{"compound": "ordered Ba₀.₃₇₅Ca₀.₁₂₅Sr₀.₅Cd", "space_group": "R3m", "method": "PBEsol", "volume [Å³ per atom]": 38}
{"compound": "In2Ga2N3As", "space_group": "R3m", "method": "PET-OMat-S (machine-learned potential)", "volume [Å³ per atom]": 17}
{"compound": "full-Heusler HfNi₂Sn", "space_group": "Fm3̄m", "method": "r²SCAN+rVV10", "volume [Å³ per atom]": 15, "experiment": "volume = 15.19 Å³/atom (diffraction)"}
{"compound": "Y₈C₂Bi₃Sb", "space_group": "Amm2", "method": "PBEsol", "volume [Å³ per atom]": 26}
{"compound": "In₃SbS₆", "space_group": "P2₁/m", "method": "PBEsol", "volume [Å³ per atom]": 23}
{"compound": "AgSCO₃F₃", "space_group": "R3̄", "method": "SevenNet-l3i5+D3(BJ) (machine-learned potential)", "volume [Å³ per atom]": 15, "experiment": "volume = 14.78 Å³/atom (100 K, diffraction)"}
{"compound": "SrSiVBiO₈", "space_group": "P3", "method": "PET-OMAD-S (machine-learned potential)", "volume [Å³ per atom]": 13}
{"compound": "Rb₂MgCl₂Br₂", "space_group": "I4/mmm", "method": "HSE06", "volume [Å³ per atom]": 31}
{"compound": "H₄Hg₂N₂BrCl", "space_group": "Pmm2", "method": "r²SCAN+D3(BJ)", "volume [Å³ per atom]": 16}
{"compound": "ordered Al₁.₅In₀.₅O₃", "space_group": "C2/m", "method": "PBEsol", "volume [Å³ per atom]": 10}
{"compound": "Sr₄RhAg", "space_group": "C2/c", "method": "r²SCAN+D3(BJ)-ATM", "volume [Å³ per atom]": 35}
{"compound": "Pd₃Te₄", "space_group": "R3̄m", "method": "PBEsol", "volume [Å³ per atom]": 23}
{"compound": "VMo3B4", "space_group": "Pm", "method": "r2SCAN", "volume [Å³ per atom]": 10}
{"compound": "ordered Pt₅In₂.₅Ga₀.₅", "space_group": "P2/m", "method": "r2SCAN", "volume [Å³ per atom]": 17}
{"compound": "Ti₃Ru", "space_group": "Immm", "method": "PBEsol", "volume [Å³ per atom]": 15}
{"compound": "Rh₂AgZn₃", "space_group": "Cmmm", "method": "r2SCAN", "volume [Å³ per atom]": 14}
{"compound": "ZrNbCo₄", "space_group": "F4̄3m", "method": "PET-OMat-S (machine-learned potential)", "volume [Å³ per atom]": 13}
{"compound": "Sr2GdO4", "space_group": "Pbam", "method": "SevenNet-0 (machine-learned potential)", "volume [Å³ per atom]": 17}
{"compound": "PtCu₅", "space_group": "C2/m", "method": "EAM (force field)", "remark": "doubtful: it relaxed to a cell whose proportions differ from the given one's by over 8%", "volume [Å³ per atom]": 12}
{"compound": "Sn3Ge2", "space_group": "Imma", "method": "PBEsol", "volume [Å³ per atom]": 30}
{"compound": "Cd3HgSeTe3", "space_group": "Cm", "method": "r2SCAN", "volume [Å³ per atom]": 34}
{"compound": "hafnium triselenide", "space_group": "P2₁/m", "method": "HSE06+D3(BJ)", "volume [Å³ per atom]": 22}
{"compound": "K₂AlF₆", "space_group": "P3̄m1", "method": "PBEsol", "volume [Å³ per atom]": 14}
{"compound": "TaV₃Fe₄P₄", "space_group": "Pm", "method": "PET-OMat-S (machine-learned potential)", "volume [Å³ per atom]": 12}